Computed values

## Au3Cu (Pm-3m), -1% biaxial strain in the (111) plane
EAM (force field) results
volume: 15.2 Å³/atom
lab value: unstrained Au3Cu (Pm-3m): volume = 17.07 Å³/atom (diffraction)

## Ag3AuIn8 (Ibam)
DFT-PBEsol results
volume: 21.8 Å³/atom

## Cs4CdBi2Cl12 (R-3m)
DFT (r2SCAN) results
volume: 33.1 Å³/atom

## Zr2Pt2S6TeSe (P1)
r2SCAN+D3(BJ) results
volume: 21.8 Å³/atom

## CdMg4S2Se3 (I-4m2)
PBEsol+D3(BJ) results
volume: 24.9 Å³/atom

## Pd4Pt4Si3Ge (I4mm)
hybrid DFT (HSE06) results
volume: 15.1 Å³/atom

## Al5PtNi2 (I4/mmm)
hybrid DFT (HSE06) results
volume: 13.3 Å³/atom

## In2CS (I-42d)
DFT (LDA) results
volume: 20.1 Å³/atom

## ReNiSn (F-43m)
PET-OMat-S (machine-learned potential) results
volume: 17.3 Å³/atom

## Pu3Sn (P4mm)
DFT (r2SCAN) results
volume: 26.4 Å³/atom

## BaBiSbB2O7 (R3)
DFT (r2SCAN) results
volume: 14.2 Å³/atom

## TiMo4Al (C2/m)
DFT-PBEsol results
volume: 15.3 Å³/atom

## Cu2CdSiS3Se (Cm)
vdW-DF3-opt1 results
volume: 19.6 Å³/atom

## Cd2SnHg3Te6 (Cm), at 4 GPa
PET-OMAD-S (machine-learned potential) results
volume: 25.8 Å³/atom

## Zn8AlGa (C2/m), -0.5% biaxial strain in the (001) plane
hybrid DFT (HSE06) results
remark: doubtful: it relaxed to a cell whose proportions differ from the given one's by over 8%
volume: 15.5 Å³/atom

## C8H6N2O2S4 (P-1)
HSE06+D3(BJ) results
volume: 12.3 Å³/atom
lab value: volume = 12.81 Å³/atom (298 K, diffraction)

## Nb4SnC3 (P63/mmc)
PET-OMAD-S (machine-learned potential) results
volume: 13.3 Å³/atom

## K2MgCoH6 (P-3m1)
hybrid DFT (HSE06) results
volume: 14.3 Å³/atom

## Al2Ga2N2PAs (Amm2), Amm2 order with 67% unlike pairs
DFT (r2SCAN) results
volume: 15.6 Å³/atom

## Cu2Ga2SiGeSe8 (C2)
DFT (r2SCAN) results
volume: 23.5 Å³/atom

## CsScS2 (P63/mmc), at 1 GPa
hybrid DFT (HSE06) results
volume: 25.3 Å³/atom

## CuInGeS4 (I-4)
DFT-PBEsol results
volume: 21.7 Å³/atom

## Ba2Al3GaSe8 (Pm)
N12 results
volume: 28.5 Å³/atom

## GaAl5As6 (Pmm2)
DFT-PBEsol results
volume: 22.9 Å³/atom

## Co3Pt2 (P-3m1), -0.75% biaxial strain in the (0001) plane
DFT-PBEsol results
volume: 12.5 Å³/atom

## Pt3Au (Cmmm)
DFT (r2SCAN) results
volume: 15.8 Å³/atom

## Mo6Co7 μ phase, +0.8% uniaxial strain along [0001]
DFT-PBEsol results
volume: 12.3 Å³/atom
lab value: unstrained Mo6Co7 (R-3m): volume = 12.90 Å³/atom (diffraction)

## GeH2 (Pnma)
DFT (r2SCAN) results
remark: doubtful: it relaxed to a cell whose proportions differ from the given one's by over 8%
volume: 13.1 Å³/atom

## B19 MoPt, -1.5% biaxial strain in the (001) plane
MEAM (force field) results
volume: 14.6 Å³/atom

## W2Mo2CrN5 (P3m1), -1.5% uniaxial strain along [0001]
GAM results
volume: 9.8 Å³/atom

## BaMgSeSO8 (R3), at 2.5 GPa
DFT (r2SCAN) results
volume: 12.7 Å³/atom

## WRh2Co (Ama2)
DFT-PBEsol results
volume: 13.1 Å³/atom